Calculated properties

Task: estimate the PBE result for NbN in I41md.
Answer: Hill shear modulus 232.9 GPa, VRH-averaged elastic modulus E 560.2 GPa, elastic constant C11 687.1 GPa, elastic constant C12 143.3 GPa and elastic constant C13 139.4 GPa
Measurements on NbN (hexagonal epsilon-NbN, P63/mmc) find a shear modulus of 200.5 GPa (ceramic, 300 K, ultrasonic interferometry). Measurements on NbN (hexagonal) find a Young's modulus of 480 GPa.

Q: What does SevenNet-l3i5 (machine-learned potential) give for Al₂AsSb in No. 160?
A: The Hill shear modulus is 23.12 GPa, the VRH-averaged elastic modulus E is 60.95 GPa, the elastic constant C11 is 86.65 GPa, the elastic constant C12 is 37.52 GPa, the elastic constant C13 is 38.91 GPa and the elastic constant C33 is 100.4 GPa.